Ru2TiCN2 in I4/mmm, on the lattice of Hf2TiCN2 | DFT (PBEsol) | net magnetic moment μ 0.27 Bohr magnetons per atom
Mg2LiNi in P4/mmm, on the lattice of Mg2PdNi | DFT (PBEsol) | net magnetic moment μ 0.00 Bohr magnetons per atom
Gd2Si2O7 in C2/m, at 10 GPa | DD-r2SCANH | net magnetic moment μ 1.27 Bohr magnetons per atom
Mg3Mn3Se4Te2 in P3m1, +1% biaxial strain in the (0001) plane | AM05+U (remark: not the ground state) | net magnetic moment μ 1.25 Bohr magnetons per atom
ZrVN2 in Pmma, on the lattice of ZrTiN2 | HISS | net magnetic moment μ 0.29 Bohr magnetons per atom
AuCrS2 in R-3m, +1% biaxial strain in the (10-10) plane | r2SCAN+rVV10 | net magnetic moment μ 0.00 Bohr magnetons per atom
Mg2Sc6FeCo3 in I4mm | DFT (PBEsol) | net magnetic moment μ 0.04 Bohr magnetons per atom
Co2B in I4/mcm | PBEsol+SOC | net magnetic moment μ 0.64 Bohr magnetons per atom; vs experiment: saturation moment per atom 0.507 μB (Al2Cu type, bulk magnetic measurements)
YCo2SiSb in I4mm | r2SCAN+rVV10 | net magnetic moment μ 0.29 Bohr magnetons per atom
Co4Si in I4/m, -1.5% uniaxial strain along [001] | hybrid DFT (HSE06) | net magnetic moment μ 1.38 Bohr magnetons per atom
MnCuGa in P63/mmc | DFT (LDA) | net magnetic moment μ 0.87 Bohr magnetons per atom
YMoSi in P4/nmm | DFT (LDA) | net magnetic moment μ 0.00 Bohr magnetons per atom
Co4Ti3Fe in Im-3m | hybrid DFT (HSE06) | net magnetic moment μ 0.98 Bohr magnetons per atom
L21 MnCo2Si, +1.5% biaxial strain in the (110) plane | DFT (PBEsol) | net magnetic moment μ 1.25 Bohr magnetons per atom; vs experiment: unstrained MnCo2Si (Fm-3m): saturation moment per atom 1.27 μB
MgMnSi in P4/nmm | r2SCAN+D3(BJ) (remark: not the ground state) | net magnetic moment μ 0.79 Bohr magnetons per atom
β-NiMn, -1.6% uniaxial strain along [110] | hybrid DFT (HSE06) | net magnetic moment μ 2.50 Bohr magnetons per atom
FeSi in P6/mmm, on the lattice of FeGe | r2SCAN+rVV10 | net magnetic moment μ 1.04 Bohr magnetons per atom; vs experiment: unstrained FeSi (phase not stated): saturation moment per atom 0.1 μB (5 K, disordered alloy, per Fe atom, magnetisation measurements)
Mn2OsSi in Pmmm, +2.4% biaxial strain in the (100) plane | PBEsol+SOC (remark: doubtful) | net magnetic moment μ 0.50 Bohr magnetons per atom
MnFe2Si in Fm-3m, +2.4% shear strain between [110] and [001] | v2-sregTM | net magnetic moment μ 0.75 Bohr magnetons per atom; vs experiment: unstrained MnFe2Si (Fm-3m): saturation moment per atom 0.625 μB (isothermal magnetization at 100 K)
TaFe2Rh in I4/mmm, on the lattice of CrFe2Rh | DFT (LDA) | net magnetic moment μ 0.00 Bohr magnetons per atom
Ba2MnTeO6 in Fm-3m | hybrid DFT (HSE06) (remark: not the ground state) | net magnetic moment μ 0.50 Bohr magnetons per atom
Hg2MnZnS2Se2 in P1, -1.5% biaxial strain in the (001) plane | DFT (LDA) | net magnetic moment μ 0.00 Bohr magnetons per atom
FePd3 in P4/mmm | rVV10 | net magnetic moment μ 0.00 Bohr magnetons per atom; vs experiment: FePd3 (Cu3Au type, Pm-3m): saturation moment per atom 1 μB (approximate value)
Co2Pd3Pt3 in Fmmm | v2-sregTM | net magnetic moment μ 0.79 Bohr magnetons per atom